Calculated properties

With the RPA on formation and cohesion (on r²SCAN's orbitals), we obtain for alpha-Ta2C (P-3m1) a formation energy by the RPA of -0.70 eV per atom and a cohesive energy by the RPA of 8.45 eV per atom. As measured, it has a formation enthalpy of -51 kcal/mol, or -0.737 eV/atom (298 K). As measured, Ta2C (hexagonal) has a cohesive energy of 8.58 eV per atom (atomization energy from thermochemical data at 298 K). With the RPA on formation and cohesion (on r²SCAN's orbitals), we obtain for Ga₂Y (P6/mmm, No. 191) a formation energy by the RPA of -0.74 eV per atom and a cohesive energy by the RPA of 3.98 eV per atom. When it is measured, the formation enthalpy is -204 kJ/mol (give or take 0.024, by direct synthesis calorimetry).